According to PBEsol, B2 nickel monoaluminide (Pm-3m) (P = 3 GPa) (remark: without LO-TO splitting) has a highest zone-center phonon of 314 cm-1.
At the PBEsol level, Al2GaIn3Sb6 (P-4m2) (under biaxial strain of +1% in the (001) plane) (remark: without LO-TO splitting) shows a highest zone-center phonon of 308 cm-1.
According to PET-OMAD-S (machine-learned potential), C15 TaV2 (Fd-3m) (+2.4% biaxial strain in the (001) plane) (remark: without LO-TO splitting) has a highest zone-center phonon of 370 cm-1.
According to PET-OMAD-S (machine-learned potential), ordered AsSbSe0.5Te2.5 (Cm) (remark: without LO-TO splitting) has a highest zone-center phonon of 179 cm-1.
At the PBEsol level, Ba2ZrTiO6 (Fm-3m) (+1% biaxial strain in the (001) plane) (remark: without LO-TO splitting) shows a highest zone-center phonon of 764 cm-1.
Measurements on S (orthorhombic S8, Fddd) find a highest zone-centre phonon of 470 cm⁻¹ (powder, Raman). According to PBE+D3, S (P3121) (remark: without LO-TO splitting) has a highest zone-center phonon of 476 cm-1.
Experiment gives unstrained Cu2O (cuprite, Pn-3m) a highest zone-centre phonon of 605 cm⁻¹ (single crystal, infrared reflectance with Kramers-Kronig transformation). At the PW91 level, Cu2O (Pn-3m) (+2.4% biaxial strain in the (111) plane) (remark: without LO-TO splitting) shows a highest zone-center phonon of 606 cm-1.
Experiment gives unstrained SnS2 (P-3m1) a highest zone-centre phonon of 339 cm⁻¹ (single crystal, room-temperature far-infrared reflectivity). At the LDA level, 2H-tin disulfide (P-3m1) (under biaxial strain of -0.5% in the (0001) plane) (remark: without LO-TO splitting) shows a highest zone-center phonon of 341 cm-1.
According to AM05, SrLa (P-6m2) (remark: without LO-TO splitting) has a highest zone-center phonon of 114 cm-1.
According to rev-vdW-DF2, HfRh3 (Pm-3m) (-1.2% biaxial strain in the (001) plane) (remark: without LO-TO splitting) has a highest zone-center phonon of 213 cm-1.
According to PET-OMat-S (machine-learned potential), ordered Sn0.5Ge0.5Te (P4/mmm) (under biaxial strain of +2% in the (100) plane, other dimensions fixed) (remark: without LO-TO splitting) has a highest zone-center phonon of 69 cm-1.
At the PBEsol level, silver sulfide (Ag2S) (Cmcm) (remark: without LO-TO splitting) shows a highest zone-center phonon of 293 cm-1.
According to PET-OMat-S (machine-learned potential), TaZrSi4 (F222) (remark: without LO-TO splitting) has a highest zone-center phonon of 398 cm-1.
Experimentally, GeSb2Te4 (alloy, R-3m) has a highest zone-centre phonon of 172.5 cm⁻¹ (film, Raman scattering at 633 nm). According to r²SCAN+rVV10, GST124 (GeSb2Te4) (R3m) (remark: without LO-TO splitting) has a highest zone-center phonon of 183 cm-1.
In the lab, CuO (monoclinic (tenorite), C2/c) shows a highest zone-centre phonon of 625 cm⁻¹ (powder, 300 K, Raman spectroscopy). According to PBEsol, CuO (P63mc) (remark: without LO-TO splitting) has a highest zone-center phonon of 513 cm-1.
At the MACE-MPA-0 (machine-learned potential) level, Cu4In3ScO8 (P2/m) (remark: without LO-TO splitting) shows a highest zone-center phonon of 659 cm-1.
Measurements on unstrained GaSb (zinc blende, F-43m) find a highest zone-centre phonon of 225.6 cm⁻¹ (Raman scattering). According to MACE-MPA-0 (machine-learned potential), cubic gallium antimonide (ε_[111] = +3%, uniaxial) (remark: without LO-TO splitting) has a highest zone-center phonon of 196 cm-1.
According to PBE, Al2ScLaO6 (P-3m1) (remark: without LO-TO splitting) has a highest zone-center phonon of 821 cm-1.
According to MACE-MPA-0+D3(BJ) (machine-learned potential), ordered GaTe0.25Se0.625S0.125 (Pm) (remark: without LO-TO splitting) has a highest zone-center phonon of 291 cm-1.
According to PET-OMat-S (machine-learned potential), CuPt-ordered In0.5Ga0.5Sb (R3m) (under biaxial strain of -2.25% in the (0001) plane) (remark: without LO-TO splitting) has a highest zone-center phonon of 199 cm-1.
At the PET-OMat-S (machine-learned potential) level, ordered Hg0.5Zn0.5S0.875Se0.125 (P3m1) (ε_[0001] = -4.5%, uniaxial) (remark: without LO-TO splitting) shows a highest zone-center phonon of 326 cm-1.
According to LDA, ordered Mg0.5Zn0.5SnO3 (R3) (remark: without LO-TO splitting) has a highest zone-center phonon of 629 cm-1.
At the SevenNet-0 (machine-learned potential) level, Fe4ScLa (F-43m) (remark: without LO-TO splitting) shows a highest zone-center phonon of 199 cm-1.
At the SevenNet-0 (machine-learned potential) level, Ni5MnFe2 (Pmmm) (remark: without LO-TO splitting) shows a highest zone-center phonon of 271 cm-1.
In experiments on GaP (zinc blende, F-43m), the highest zone-centre phonon is 367 cm⁻¹ (Raman spectroscopy). At the PBEsol level, wurtzite gallium phosphide (remark: without LO-TO splitting) shows a highest zone-center phonon of 366 cm-1.
At the PBEsol level, AlGaCdSe4 (I-4) (remark: without LO-TO splitting) shows a highest zone-center phonon of 367 cm-1.
At the SevenNet-l3i5 (machine-learned potential) level, GaInO3 (R3c) (ε_[11-20] = +1.6%, uniaxial) (remark: without LO-TO splitting) shows a highest zone-center phonon of 599 cm-1.
According to PET-OMat-S+D3(BJ) (machine-learned potential), SnZrBa2O6 (P4/mmm) (under biaxial strain of +0.5% in the (001) plane) (remark: without LO-TO splitting) has a highest zone-center phonon of 698 cm-1.
In experiments on unstrained SiO2 (P3221), the highest zone-centre phonon is 1157 cm⁻¹ (1.5 K, infrared reflectivity fit). At the non-SCC DFTB (tight binding) level, α-quartz SiO2 (P3221) (+1% biaxial strain in the (0001) plane) (remark: without LO-TO splitting) shows a highest zone-center phonon of 1183 cm-1.
Experimentally, unstrained FeS2 (pyrite, cubic, Pa-3) has a highest zone-centre phonon of 430 cm⁻¹ (single crystal, 300 K, micro-Raman). At the PET-OMat-S (machine-learned potential) level, iron disulfide (FeS2) (Pnnm) (using the FeSe2 cell parameters) (remark: without LO-TO splitting) shows a highest zone-center phonon of 316 cm-1.
Measurements on unstrained BN (hexagonal, AA' stacking, P63/mmc) find a highest zone-centre phonon of 1366 cm⁻¹ (Raman spectroscopy). At the non-SCC DFTB (tight binding) level, wurtzite boron nitride (+3.38% shear deformation between [1-100] and [11-20]) (remark: without LO-TO splitting) shows a highest zone-center phonon of 975 cm-1.
At the PBE level, NbAu3Se4 (P-43m) (remark: without LO-TO splitting) shows a highest zone-center phonon of 258 cm-1.